Simulation summary

Calculations on La2ScAlO6 (space group P4/mmm) with DFT-PBEsol yield a formation energy of -3.4 eV/atom.
Calculations on Ni1 Pd1 Si4 Ti2 (space group Pm) with AM05 (remark: doubtful: it includes the strain energy of another functional's geometry) yield a formation energy of -0.5 eV/atom.
Calculations on Cr1 H3 K1 (space group Pm-3m) with PET-OMat-S (machine-learned potential) yield a formation energy of 0.0 eV/atom.
Calculations on K1 Rb1 Se3 (space group Cmc2_1) with MACE-MPA-0 (machine-learned potential) yield a formation energy of -0.8 eV/atom.
Calculations on C4 Si3 W1 (space group P3m1) with DFT-r2SCAN yield a formation energy of -0.1 eV/atom.
Calculations on ScAlB2N4 (space group P1) (P1 order with 67% unlike pairs) with MACE-MPA-0 (machine-learned potential) (remark: doubtful: the cells may differ in a second way, such as a distortion that only some of them made, so their differences needn't come from the stated change) yield a formation energy of -1.3 eV/atom.
With DFT-PBE, we obtain for β-silicon nitride (remark: doubtful: it includes the strain energy of another functional's geometry) a formation energy of -1.1 eV/atom. In the lab, it shows a formation enthalpy of -828 kJ/mol (powder, 298.15 K, fluorine combustion calorimetry).
Calculations on HfTiO4 (space group Pmn21) with DFT-PBEsol (remark: doubtful: it includes the strain energy of another functional's geometry) yield a formation energy of -3.4 eV/atom. Experiment gives HfTiO4 (orthorhombic alpha-PbO2 type, disordered, Pbcn) a formation enthalpy of -2034 kJ/mol (powder, 298 K, oxide-melt solution calorimetry with tabulated oxide enthalpies).